DFT results

AgGaO₂ in P4/mmm, tetragonal; MACE-MPA-0 (machine-learned potential) (remark: doubtful: it includes the strain energy of another functional's geometry); heat of formation -0.83 eV atom⁻¹
CoNiCuAl₃ in Cmcm, orthorhombic; SevenNet-0 (machine-learned potential) (remark: doubtful: it relaxed to a cell whose proportions differ from the given one's by over 8%); lowest q = 0 optical phonon frequency ν_opt (minus sign if imaginary) -69.52 cm-1
ordered InP₀.₅As₀.₅ in I-42d, tetragonal; PBEsol; volume per atom 26.8 Å3/atom
h-TiAl₂, -1.5% (001) biaxial strain; PBE; volume per atom 15.7 Å3/atom [experimental value: unstrained TiAl2 (Cmmm): volume 16.09 Å³/atom (diffraction)]
ordered Ga₀.₅Al₀.₂₅In₀.₂₅Sb in Pmm2, orthorhombic, +1.5% [010] uniaxial strain; PBE; lattice constant a 4.470 Å; b lattice parameter 18.35 Å; cell length c 6.236 Å; ρ_calc 4.989 g/cm^3; mean NN distance 2.728 Å; shortest center-to-vertex distance in the Ga coordination polyhedron 2.698 Å
Y3InC in Pm-3m, +2.4% biaxial strain in the (110) plane; PBEsol; volume per atom 23.8 Å3/atom
AgP2SbSe6 in C2; PBE+D3(BJ); heat of formation -0.12 eV atom⁻¹
CaTaPd4P4 in C2/m; PBE; heat of formation -0.54 eV atom⁻¹
ordered Cd₀.₅Zn₀.₅Te in P3m1, trigonal; r²SCAN; calculated band gap 1.21 eV
WMo3O12, sheet, +2% uniaxial strain in its plane, at right angles to a shortest lattice vector; rev-vdW-DF2 (remark: doubtful); WF 8.20 eV
Ba₂HfPbO₆ in P4/mmm, tetragonal, -2.4% [001] uniaxial strain; HSE06; calculated band gap 1.95 eV
CaMnS₃ in I4/m, tetragonal; PBE; volume per atom 18.9 Å3/atom
GaSbSeTe2, sheet; rSCAN; calculated band gap 0.00 eV
SnPN₃ in Amm2, orthorhombic; r²SCAN (remark: without LO-TO splitting); top zone-centre optical mode 1098 cm-1
GeOSe in P2₁3, cubic; PBEsol; ρ_calc 6.333 g/cm^3; mean NN distance 2.177 Å; lattice constant a 5.602 Å; average distance from the Ge site to its 3 nearest neighbors 2.028 Å
W2MoO9 in Cmmm, -1.5% uniaxial strain along [001]; SevenNet-0 (machine-learned potential); strain energy E_s 5.929 meV/atom; uniaxial stress (tension positive) -9.020 GPa